Compound	Space group	System	Functional	Result	expt.
Cs$_{2}$NaTiCl$_{6}$ (cesium sodium titanium chloride)	Fm$\bar{3}$m	-	DFT (PBE)	E$_{form}$ -1.89 eV/atom	-
MnFeO$_{3}$(OH)	Pc	-	r2SCAN+rVV10	total magnetic moment per atom 0.00 Bohr magnetons per atom	-
In$_{2}$ZrBr$_{6}$ (indium zirconium bromide)	P4/mnc	-	DFT (PBE)	total magnetic moment per atom 0.00 Bohr magnetons per atom	-
Ac$_{2}$CoInO$_{6}$ (actinium cobalt indium oxide)	Fm$\bar{3}$m	spin-restricted	r2SCAN+U	shear elastic modulus 96.8 GPa; elastic modulus (E) 247 GPa	-
BaRu2O6	F222	-	r2SCAN meta-GGA	ρ$_{calc}$ 5.86 g/cc; decomposition energy (negative if stable) 66 meV atom⁻¹; cohesive energy per atom 5.12 eV/atom	-
Cu-Hf-In compound Cu$_{2}$HfIn	Fm$\bar{3}$m	-	r2SCAN meta-GGA	shear elastic modulus 57 GPa; elastic modulus (E) 149 GPa	-
RbSn	C2/c	-	r2SCAN meta-GGA	volume per atom 44.1 Å^3/atom	RbSn (I41/acd): volume 41.50 Å³/atom (295 K, diffraction)
RbMnBr3	P63/mmc	-	r2SCAN+U	maximum local moment m$_{max}$ 4.55 μB; saturation magnetisation μ_0M_s 0.00 T; energy of the lowest non-ferromagnetic order relative to the ferromagnetic state -22 meV per magnetic atom	ordered moment 3.6 μB (CsNiCl3 type, for Mn, extrapolated to 0 K, neutron diffraction)
GaCrSbO6	P42nm	double counting: following, kelvin: 600	PBEsol+DMFT at 600 K	relative spectral weight of the magnetic ions at the poorer edge of that gap 72 %	-
Ti-Sn compound Ti$_{3}$Sn	Cmcm	-	DFT (PBE)	volume per atom 18.1 Å^3/atom	-
AgF3	C2/c	-	r2SCAN meta-GGA	ρ$_{calc}$ 4.74 g/cc; decomposition energy (negative if stable) 19 meV atom⁻¹; cohesive energy per atom 2.52 eV/atom	-
Mn$_{2}$FeNbO$_{6}$ (manganese iron niobium oxide)	R3	-	r2SCAN meta-GGA	total magnetic moment per atom 0.50 Bohr magnetons per atom	-